compound; space group; method; heat of formation [eV atom⁻¹]; measured
LaIn3; Pm-3m; vdW-DF-cx; -0.5; formation enthalpy -209 kJ/mol, or -0.542 eV/atom (AuCu3 type, 298 K, calorimetry)
full-Heusler Ru₂TiSi; -; DFT (PBEsol); -0.9; -
spinel CuRh₂S₄; -; DFT (PBEsol); -0.5; -
β-MgMoO4; C2/m; LAK; -2.6; formation enthalpy -335.5 kcal/mol (298 K)
double perovskite Ba₂YbTaO₆; -; HSEsol; -3.3; -
AlB2-type CrB₂; -; rev-vdW-DF2; -0.3; formation enthalpy -0.448 eV/atom (C32, hexagonal)
NdIr2; Fd-3m; DFT (PBE); -0.7; formation enthalpy -202.8 kJ/mol (powder, direct synthesis calorimetry)
tetragonal Sc₂Co; I4/mcm, no. 140; rev-vdW-DF2; -0.3; formation enthalpy -80.09 kJ/mol, or -0.2767 eV/atom (powder, direct synthesis calorimetry)
tetragonal KAg₂SbS₄; I4̄2m, no. 121; BEEF-vdW; -0.4; -
rhombohedral LaIr₃; R3̄m, no. 166; r2SCAN meta-GGA; -0.6; -
monoclinic Eu₂W₃O₁₂; C2/c, no. 15; revPBE; -2.3; -
NbFeSb half-Heusler; -; DFT-LDA; -0.4; -